First-principles data

Crystal & Space group & Case & Functional & Result & lab value \\
\hline
tetragonal NbTaCrC₃ & No. 107 & - & LDA & magnetic moment 0.26 μB/atom & - \\
tetragonal RuFe & No. 129 & -1.5% biaxial strain parallel to (001) & MACE-MPA-0 (machine-learned potential) & volume 12.6 Å³/atom & - \\
YScGaN3 & Pm & - & r²SCAN & density 5.624 g/cm³; mean distance to the nearest neighbour 2.167 Å; lattice constant a 5.723 Å; lattice constant b 3.198 Å; lattice constant c 7.941 Å; β of the conventional cell 93.71 ° & - \\
HfO2 & P42/nmc & -3% biaxial strain in the (110) plane & PW91 & calculated band gap 4.46 eV & unstrained HfO2 (monoclinic, P21/c): band gap = 5.7 eV \\
trigonal NbSi₅C₃Ge₃ & No. 156 & - & LDA & density of states within about 0.4 eV of the Fermi level 0.294 states/eV per atom & - \\
tetragonal PbCsI₂Br & No. 123 & at 2 gigapascals & PET-MAD-S 1.6 (machine-learned potential) & volume 43.6 Å³/atom & PbCsI2Br (P21/m) at ambient pressure: volume = 48.16 Å³/atom (295 K, diffraction) \\
Al3P2As & P3m1 & -3.6% biaxial strain in the (0001) plane & HSE06@PBE & calculated band gap 1.56 eV & - \\
tetragonal SiS2 & I-42d & on the lattice of GeS2 & LDA & mean distance to the nearest neighbour 2.145 Å; mean distance from the Si site to its 4 nearest neighbours 2.145 Å & - \\